Task: estimate the optB88-vdW result for a nanosheet of SbNbSe4 (P2/m, monoclinic) (1 layer).
Answer: work function 5.47 eV

Task: estimate the DFT (PBEsol) result for the (10-10) face of MgScPtSi (P63mc, hexagonal) (7.5 Å film).
Answer: work function 3.34 eV

Task: estimate the DFT (PBEsol) result for the (100) face of Au3In (Pmmn, orthorhombic) (9.4 Å film).
Answer: work function 4.92 eV

When NbSe2 (P63/mmc) is measured, the work function is 5.9 eV.
Task: estimate the DFT (LDA) result for a nanosheet of 3R-niobium diselenide (4 layers).
Answer: work function 5.83 eV

Q: What does DFT (PBE) give for the (010) face of ordered W0.6Mo0.4 (Fmmm, orthorhombic) (4.5 Å film)?
A: The work function is 4.50 eV.

Task: estimate the DFT (LDA) result for the (010) face of CoNi3Si2 (P21/m, monoclinic) (7.3 Å film).
Answer: work function 5.25 eV

Q: What does DFT (r2SCAN) give for the (001) surface of rock-salt ScC (Fm-3m) (4.6 Å film)?
A: The work function is 4.64 eV.

Q: What does DFT (PBEsol) give for the (110) face of RuGe (Pm-3m, cubic) (17.2 Å film)?
A: The work function is 4.89 eV.